AlAs (space group Pa-3, cubic) / PBEsol / calculated lowest direct bandgap: 0.337 eV; vs experiment: AlAs (cubic, F-43m): smallest direct gap = 2.95 eV
PtPdSi2 (space group Pmn21), +3.38% shear strain between [001] and [100] / RPBE / calculated VBM–CBM gap: 0.00 eV
Ge2ZrTiO6 (space group R3m) / HSE06 / calculated VBM–CBM gap: 3.54 eV
ZnMg<sub>5</sub>Se<sub>6</sub> (space group P4/mmm, tetragonal) / MACE-MPA-0 (machine-learned potential) / C<sub>44</sub>: 41.75 GPa
Os<sub>2</sub>Sc<sub>2</sub>O<sub>7</sub> (space group Fd-3m, cubic) / SevenNet-0 (machine-learned potential) / ΔH<sub>f</sub>: -2.04 eV/atom
Mo (space group Im-3m, cubic) / PBEsol / C<sub>44</sub>: 106.4 GPa / VRH Poisson's ratio: 0.307 / polycrystalline longitudinal sound velocity: 6.606 km s⁻¹ / S-wave velocity of the polycrystalline material: 3.489 km s⁻¹ / Debye temperature from elastic constants: 466.6 K; vs experiment: C44 = 109 GPa (bcc, single crystal, 300 K), Poisson's ratio = 0.32 (bcc, 298 K), longitudinal speed of sound = 6.25 km/s (polycrystal, 295 K), transverse speed of sound = 3.4 km/s (293 K), Debye temperature = 380 K (bcc, mean value)
GeBi2Te4, sheet, +1% uniaxial strain along a shortest lattice vector / PBEsol / average electron effective mass: 0.10 m_e
CsCl-type AuLi (space group Pm-3m) / rVV10 (remark: doubtful) / avg. Fermi velocity v<sub>F</sub>: 9.083 10⁵ m/s
ordered Zn<sub>0.5</sub>Hg<sub>0.5</sub>La<sub>2</sub>Se<sub>4</sub> (space group I-4, tetragonal), biaxially strained by +1% in the (001) plane / PBE / a: 10.09 Å / length of lattice vector c: 8.993 Å / density: 5.270 g/cc / nearest-neighbor distance averaged over all atoms: 2.742 Å / minimum first-shell distance around Hg: 2.734 Å / distance from Hg to its farthest first-shell neighbor: 2.734 Å
WTaSe<sub>4</sub> (space group P-6m2, hexagonal) / PBEsol (remark: doubtful: it includes the strain energy of another functional's geometry) / ΔH<sub>f</sub>: -0.65 eV/atom
Na<sub>3</sub>Sb (space group P6<sub>3</sub>/mmc, hexagonal), cell parameters taken from Na<sub>3</sub>As / PBE (remark: without LO-TO splitting) / highest Γ-point phonon frequency: 243 1/cm
Sn<sub>5</sub>Ge<sub>7</sub> (space group C2, monoclinic) / HSE06 / calculated lowest direct bandgap: 0.583 eV
KNaTiF6 (space group F-43m) / PBE / static relative permittivity: 6.7
W<sub>3</sub>NbS<sub>8</sub>, freestanding sheet, -2.4% uniaxial strain along the shortest lattice vector / r²SCAN / DOS within ~0.2 eV of E<sub>F</sub>: 0.329 states/eV per atom
Sn<sub>2</sub>CTe<sub>2</sub> (space group I4/mmm, tetragonal) / PET-OMat-S (machine-learned potential) (remark: doubtful: it includes the strain energy of another functional's geometry) / ΔH<sub>f</sub>: 0.61 eV/atom
Ta3As5 (space group Pmmm), at 12 GPa / PBE / cell volume per atom: 16.1 A^3/atom
AgMo (space group Cmmm, orthorhombic), biaxially strained by +2% in the (100) plane / r²SCAN / calculated VBM–CBM gap: 0.00 eV
cubic ZrBaO<sub>3</sub>, biaxially strained by -3% in the (001) plane / PET-MAD-S 1.6+D3(BJ) (machine-learned potential) / cell volume per atom: 14.1 A^3/atom; vs experiment: unstrained ZrBaO3 (Pm-3m): volume = 14.73 Å³/atom (diffraction)
Sn<sub>3</sub>ZnO<sub>4</sub> (space group P4mm, tetragonal), under an applied pressure of 1 GPa / LDA (remark: doubtful) / average electron effective mass: 0.40 m_e
Al<sub>3</sub>Sc<sub>4</sub>N<sub>7</sub> (space group R-3m, rhombohedral), biaxially strained by +1% in the (0001) plane / PBEsol / harmonic average of the effective mass of holes over crystal directions: 0.436 m_e / E<sub>strained</sub> − E<sub>unstrained</sub>: 3.202 meV/atom / mean in-plane normal stress in the tension-positive convention: 5.307 GPa
Hf<sub>2</sub>BiKO<sub>6</sub> (space group Pmm2, orthorhombic) / r²SCAN / cell volume per atom: 14.0 A^3/atom
fluorite-type PbF<sub>2</sub> / HSE06@PBE / calculated lowest direct bandgap: 5.884 eV; vs experiment: band gap = 5.0 eV (cubic)
Pt2Mo-type Ni<sub>2</sub>Mo / LDA / DOS within ~0.2 eV of E<sub>F</sub>: 0.702 states/eV per atom / avg. Fermi velocity v<sub>F</sub>: 3.890 10⁵ m/s
TiCsOSe (space group Pmm2, orthorhombic) / SevenNet-0 (machine-learned potential) / ΔH<sub>f</sub>: -1.66 eV/atom